Computed values

orthorhombic La$_2$Fe$_4$AsPN$_2$ [Amm2, No. 38], spin polarization neglected by GGA-PBEsol → V/N 14 Å^3/atom
orthorhombic HgZn$_2$Te$_3$ [Imm2, No. 44] by GGA-PBEsol → V/N 30 Å^3/atom
Sn2SeTe [Pmn21] by rev-vdW-DF2 → V/N 30 Å^3/atom
Ti2FeIr2PdZnGa [I212121], ε_[100] = -2.4%, uniaxial by GGA-PBEsol → V/N 14 Å^3/atom
triclinic Zr$_3$Ti$_3$N [P1, No. 1], at p = 4.5 GPa by GGA-PBEsol → V/N 17 Å^3/atom
orthorhombic K$_2$AgAuCl$_5$F [Fmm2, No. 42] by r²SCAN → V/N 26 Å^3/atom
monoclinic Li$_3$MgRh$_4$Zn$_4$ [Cm, No. 8] by HSE → V/N 14 Å^3/atom
monoclinic Rb$_2$KNaCu$_2$As$_2$ [Pm, No. 6] by GGA-PBEsol → V/N 28 Å^3/atom
monoclinic C$_2$H$_2$N$_4$O$_{12}$ [P2$_1$/c, No. 14], -2.4% equibiaxial strain in (010) by rVV10 → V/N 11 Å^3/atom; vs experiment: unstrained C2H2N4O12 (P21/c): volume = 11.43 Å³/atom (173 K, diffraction)
monoclinic YAgGa [C2/m, No. 12] by HSE → V/N 21 Å^3/atom
In3Al2B2N7 [I4mm], at 3 GPa by r²SCAN → V/N 10 Å^3/atom
C6H18B3Cl6N3Pb3 [R3c] by HSE06+D3(BJ) → V/N 14 Å^3/atom
orthorhombic MoRu$_5$ [Cmmm, No. 65], at p = 3 GPa by PET-MAD-S 1.6 (machine-learned potential) → V/N 14 Å^3/atom
rhombohedral Zn$_2$GaBiO$_6$ [R3, No. 146] by MACE-MPA-0 (machine-learned potential) → V/N 12 Å^3/atom
Y3NbO7 [Cmcm], +2.4% biaxial strain in the (001) plane by GGA-PBEsol → V/N 13 Å^3/atom
orthorhombic Pb$_2$Sn$_4$CdHgTe$_8$ [Fmmm, No. 69] by GGA-PBEsol → V/N 31 Å^3/atom
tetragonal Au$_2$Sn$_3$Pb [P4$_2$/mcm, No. 132] by GGA-PBEsol → V/N 25 Å^3/atom
monoclinic Sb$_2$Ga$_2$S$_5$Se [C2, No. 5] by PET-OMat-S+D3(BJ) (machine-learned potential) → V/N 24 Å^3/atom
TiAl2 [Pmmn], -0.75% biaxial strain in the (001) plane by GGA-PBEsol → V/N 16 Å^3/atom; vs experiment: unstrained TiAl2 (Cmmm): volume = 16.09 Å³/atom (diffraction)
tetragonal Pu$_2$Rh$_2$In [P4/mbm, No. 127] by GGA-PBEsol → V/N 20 Å^3/atom
tetragonal V$_5$RhZn$_2$ [P-4m2, No. 115] by GGA-PBEsol → V/N 13 Å^3/atom
SiGe3N4O2 [P1] by GGA-PBEsol → V/N 13 Å^3/atom
triclinic C$_{10}$H$_8$Br$_2$F$_2$N$_2$Pt [P-1, No. 2], at p = 0.5 GPa by r2SCAN+rVV10 → V/N 12 Å^3/atom
tetragonal Zr$_3$Rh$_2$Pt [P4/mmm, No. 123] by MS-PBEl → V/N 18 Å^3/atom
corundum-type V$_2$O$_3$ [R-3c, No. 167] by mBEEF → V/N 10 Å^3/atom; vs experiment: volume = 9.86 Å³/atom (diffraction)
hexagonal Sn$_4$Si$_2$TeSe [P-6m2, No. 187] by MS1 → V/N 25 Å^3/atom
stannite-type Cu2HgSnTe4, ε_[001] = +2.4%, uniaxial by SOGGA → V/N 29 Å^3/atom
tetragonal Mn$_4$AgAl$_5$ [P4/mmm, No. 123] by PET-OMat-S (machine-learned potential) → V/N 14 Å^3/atom
orthorhombic Ta$_9$Cu [Cmmm, No. 65], at p = 4.5 GPa by GGA-PBEsol → V/N 17 Å^3/atom
tetragonal Mg$_2$CdHgTe$_4$ [I-4, No. 82], -1.5% equibiaxial strain in (001) by HSE → V/N 34 Å^3/atom
Cd3ZnHg2O6 [C2/c] by r²SCAN → V/N 15 Å^3/atom
tetragonal La$_2$Pd$_4$P$_3$ [I-4m2, No. 119] by vdW-DF3-opt2 → V/N 19 Å^3/atom